r²SCAN+rVV10 predicts that ZnGeS₂ (R3m, rhombohedral) has a volume per atom of 20.8 Å³/atom. r2SCAN meta-GGA predicts that ScY₃O (Pm3̄m, cubic) has a volume per atom of 23.2 Å³/atom. SCAN predicts that Sc2Ga (I4/mmm) has a volume per atom of 20.8 Å³/atom. HISS predicts that Co₂RuV (P4/mmm, tetragonal) has a volume per atom of 11.2 Å³/atom. r²SCAN+rVV10 gives Ni₃Ca₂As (R3̄m, rhombohedral) a volume per atom of 15.6 Å³/atom. HSE06 hybrid DFT predicts that GeSn₆C (P3m1, trigonal) (+2.4% isotropic strain within the (0001) plane) has a volume per atom of 29.5 Å³/atom. DFT-LDA gives ZnP2 (I4122) a volume per atom of 17.6 Å³/atom. Measurements on ZnP2 (P43212) find a volume of 19.82 Å³/atom (diffraction). SevenNet-0 (machine-learned potential) predicts that Si₄C₃Ge (Pmm2, orthorhombic) (at 3 gigapascals) has a volume per atom of 12.3 Å³/atom. DFT (PBEsol) predicts that vacancy-ordered double perovskite SnRb₂Cl₆ (uniaxial [001] strain of +2%) has a volume per atom of 28.9 Å³/atom. As measured, unstrained SnRb2Cl6 (Fm-3m) has a volume of 28.94 Å³/atom (diffraction). r2SCAN meta-GGA predicts that SnYN₂ (R3̄m, rhombohedral) has a volume per atom of 14.6 Å³/atom. OFR2 gives W₂TiC₂ (Immm, orthorhombic) a volume per atom of 11.7 Å³/atom. PET-OMat-S (machine-learned potential) predicts that ScAgAu (I4mm) has a volume per atom of 18.8 Å³/atom. HISS predicts that Au₂KP₂ (I4/mmm, tetragonal) has a volume per atom of 19.6 Å³/atom. r2SCAN meta-GGA predicts that Ca2Pt3Zn (R-3m) has a volume per atom of 18.4 Å³/atom. vdW-DF gives Al₂Cu₃Ag₂ (C2/m, monoclinic) (uniaxial [001] strain of -1%) a volume per atom of 15.4 Å³/atom. PET-OMAD-S+D3(BJ) (machine-learned potential) predicts that beta-V2O5 (P21/m) (-1.2% biaxial strain in the (001) plane) has a volume per atom of 10.8 Å³/atom. Experiment gives unstrained V2O5 (Pmmn) a volume of 12.80 Å³/atom (292 K, diffraction).